Computed values

SCAN gives NaCrSi2O6 (C2/c) a ΔE_f of -2.82 eV per atom.

DFT-HSE06 gives 1T-zirconium diselenide (remark: without LO-TO splitting) a highest Γ-point phonon frequency of 259 1/cm.

revPBE gives rock-salt vanadium monoxide a ΔE_f of -1.54 eV per atom. Experimentally, VO (Fm-3m) has a formation enthalpy of -431 kJ/mol, or -2.23 eV/atom (298 K).

vdW-DF2 gives A15 trivanadium silicide (Pm-3n, no. 223) an isotropic shear modulus of 43.4 GPa, an effective isotropic Young modulus Y of 120 GPa, an isotropic transverse contraction ratio of 0.386, an elastic modulus C11 of 220 GPa, an elastic modulus C12 of 153 GPa and an elastic modulus C13 of 153 GPa. Experiment gives it a Young's modulus of 213 GPa (ultrasonic), a Poisson's ratio of 0.298, a C11 of 287.3 GPa (A15, single crystal, 298 K) and a C12 of 120.9 GPa (A15, single crystal, 298 K).

vdW-DF2 gives GdRh (Pm-3m) a spin magnetic moment μ_S on the gadolinium atom of 6.95 Bohr magnetons and a spin magnetic moment μ_S on the rhodium atom of 0.11 Bohr magnetons.

r²SCAN+U predicts that spinel zinc ferrite has a cell volume per atom of 10.8 Å^3/atom. In experiments on it, the volume is 10.74 Å³/atom (diffraction).

r²SCAN+U gives cubic iron chromite (Fd-3m, no. 227) a net magnetization of 0.29 μB per atom. As measured, it has a saturation moment per atom of 0.11 μB (spinel).

HSEsol predicts that α-phosphorus sesquisulfide has a cell volume per atom of 25.6 Å^3/atom. In the lab, it shows a volume of 24.29 Å³/atom (diffraction).

DFT-r2SCAN predicts that alpha′-gallium(III) sulfide (Cc, no. 9) has an a of 11.254 angstrom, a b of 6.459 angstrom, a c-axis lattice parameter of 7.059 angstrom and a lattice parameter β of 121.07 deg. Experimentally, Ga2S3 (Cc) has a = 11.127, b = 6.412, c = 7.038 Å (monoclinic alpha'-Ga2S3, 300 K, powder XRD, on the paper's own axes).

vdW-DF2 gives titanite-type CaSi2O5 an isotropic shear modulus of 68.4 GPa, an effective isotropic Young modulus Y of 179 GPa, an isotropic transverse contraction ratio of 0.308, an elastic modulus C11 of 234 GPa, an elastic modulus C12 of 80.6 GPa and an elastic modulus C13 of 80.5 GPa.

r²SCANh gives diopside (calcium magnesium metasilicate) a static dielectric constant of 7.9. In the lab, CaMgSi2O6 (C2/c) shows a static permittivity of 8.3 (monoclinic C2/c, ceramic, at 8-12 GHz, corrected for porosity).

optB88-vdW gives Hf2SnC MAX phase (P63/mmc) an a of 3.349 angstrom and a c-axis lattice parameter of 14.379 angstrom. In experiments on Hf2SnC (P63/mmc), a = 3.32, c = 14.388 Å.